HSE06 hybrid DFT gives (AsH3)(H2S)7(As4S4)4 (P1, #1) a calculated band gap of 2.8 eV. HSE06 hybrid DFT predicts that ZnInGaP4H4 (I-4, #82) has a calculated band gap of 2.8 eV. HSE06 hybrid DFT gives Cs2MgBr4 (I4/mmm) a calculated band gap of 5.0 eV. Experimentally, ZnSc2Se4 (Fd-3m) has a band gap of 1.33 eV (powder, band-to-band photoluminescence peak). r2SCAN+rVV10 predicts that ZnSc2Se4 (P63mc, #186) has a calculated band gap of 0.9 eV. r2SCAN meta-GGA predicts that PtV26N27 (P-6m2) has a calculated band gap of 0.0 eV. HSEsol predicts that Li4MgO3 (C2/c, #15) has a calculated band gap of 6.0 eV. HSE06 hybrid DFT gives BaPtO3 (P63/mmc) a calculated band gap of 3.5 eV. HSE06 hybrid DFT gives MgAl2Si2O8 (Cmce) a calculated band gap of 6.6 eV.